DFT results

## Rb2AuInI6 (P4/mmm, No. 123)
GGA-PBE results
density of electronic states g(E) within roughly 0.2 eV on either side of the Fermi level: 0.115 states/eV per atom

## HfGeSi2O8 (Cmm2)
r²SCAN results
remark: doubtful: it includes the strain energy of another functional's geometry
E_form: -2.77 eV per atom

## GeC5 (P3m1, No. 156), under biaxial strain of +2.4% in the (0001) plane
GW (G0W0@PBE) results
calculated energy band gap: 2.18 eV

## MgZn3Cr8O16 (Cm)
PBE+U results
V/N: 10.9 Å³/atom

## In4GaSb5 (R3m, No. 160), pressurized to 1.5 GPa
DFT-LDA results
remark: doubtful
density of electronic states g(E) within roughly 0.2 eV on either side of the Fermi level: 0.023 states/eV per atom

## RuGe (Pm-3m), on the lattice of RuSi
MS2 results
calculated energy band gap: 0.00 eV
experimental value: unstrained RuGe (B20 cubic, P213): band gap 0.15 eV (ceramic, electrical resistivity)

## SrBrI (P3m1, No. 156)
PBE0@PBE results
calculated E_g^dir: 5.819 eV
experimental value: SrBrI (Pnma): optical gap 5.7 eV (78 K)

## hafnium titanate (HfTiO4) (P-4m2, No. 115), cell parameters taken from HfZrO4
GGA-PBEsol results
remark: without LO-TO splitting
highest-frequency Γ mode without LO–TO splitting: 636 1/cm

## tetragonal perovskite barium metatitanate
r²SCAN0 results
calculated energy band gap: 4.30 eV
experimental value: band gap 3.3 eV (perovskite, approximate)

## ScAlP2 (P3m1), at 4 GPa
HSE results
calculated E_g^dir: 2.655 eV

## TlH2F (P4/mmm)
GGA-PBEsol results
density of electronic states g(E) within roughly 0.2 eV on either side of the Fermi level: 0.092 states/eV per atom

## GeSi7 (R3m, No. 160), uniaxial [0001] strain of +3%
PET-OMat-S (machine-learned potential) results
V/N: 21.2 Å³/atom

## LuIn2GaO6 (P-6m2, No. 187)
rVV10 results
V/N: 13.4 Å³/atom

## La3Ir8Ni (P6_3/mmc, No. 194)
GGA-PBE results
V/N: 18.4 Å³/atom

## BeZnS2 (R3m), +3% biaxial strain in the (0001) plane
DFT-LDA results
electron effective mass: 0.42 mₑ

## Mn3S2Se (I-4m2, No. 119), ferromagnetic (100) planes stacked antiferromagnetically
revPBE results
V/N: 22.9 Å³/atom